Calculated properties

[LAK] PbSn4Se5 (R-3m, no. 166) (remark: doubtful: it includes the strain energy of another functional's geometry): heat of formation = -0.35 eV atom⁻¹
[RPA@r2SCAN] NaHSe (sodium hydroselenide) (P21/m, no. 11): heat of formation = -0.73 eV atom⁻¹ [experiment: NaHSe (II, R-3m): formation enthalpy -27.8 kcal/mol]
[DFT (PBEsol)] Cs2KRhH6 (Fm-3m, no. 225): G_VRH = 13.07 GPa, Hill Young's modulus E_H = 33.15 GPa, elastic stiffness c11 = 37.29 GPa, elastic stiffness c12 = 17.08 GPa, elastic stiffness c44 = 15.53 GPa
[r2SCANh] ZnSiO3 (zinc metasilicate) (R3c, no. 161): cell volume per atom = 8.3 Å^3/atom [experiment: ZnSiO3 (C2/c): volume 11.05 Å³/atom (diffraction)]
[DFT (r2SCAN)] alpha-CdSO4 (Pmn21): bulk modulus = 70 GPa
[optB86b-vdW] WRu2Ni (P4/mmm): cell volume per atom = 13.3 Å^3/atom
[DFT (PBEsol)] AlPbO3 (P-31m, no. 162), +1% uniaxial deformation along [11-20]: cell volume per atom = 15.1 Å^3/atom
[DFT (PBEsol)] Ta6ZnGa2Al3 (C2): electronic density of states near the Fermi level (within about 0.4 eV) = 0.423 states/eV per atom, highest phonon frequency at q = 0 for the cell used in the calculation = 374.9 cm^-1, mixing enthalpy with respect to Amm2 Ta2ZnAl and Amm2 Ta2GaAl = -8.737 meV atom⁻¹
[DFT (PBEsol)] WTi2TaC4 (R3m, no. 160): lowest optical phonon frequency at Γ (imaginary shown as negative) = 92.93 cm^-1
[r2SCAN+D3(BJ)] Mg2In2S3Te2 (P-3m1, no. 164): heat of formation = -1.01 eV atom⁻¹
[HSEsol+SOC] TaRh2 (Cmmm), -0.8% biaxial strain in the (001) plane: electronic density of states near the Fermi level (within about 0.2 eV) = 0.313 states/eV per atom, strain energy E_s = 2.709 meV atom⁻¹, ⟨σ_∥⟩ (tension positive) = -3.747 GPa
[DFT (PBEsol)] L12 Mn3Pt (Pm-3m), +1.2% uniaxial strain along [110] (remark: doubtful): electronic density of states near the Fermi level (within about 0.2 eV) = 0.616 states/eV per atom, Fermi velocity averaged over the Fermi surface = 3.769 10⁵ m/s, spin polarization ratio near the Fermi energy = -15.23 %, largest local spin magnetic moment μ_spin = 2.667 μB, strain energy E_s = -135.6 meV atom⁻¹, σ (uniaxial, tension positive) = -0.620 GPa [experiment: unstrained Mn3Pt (Cu3Au type, Pm-3m): ordered moment 3 μB (for Mn, 77 K, atomically ordered)]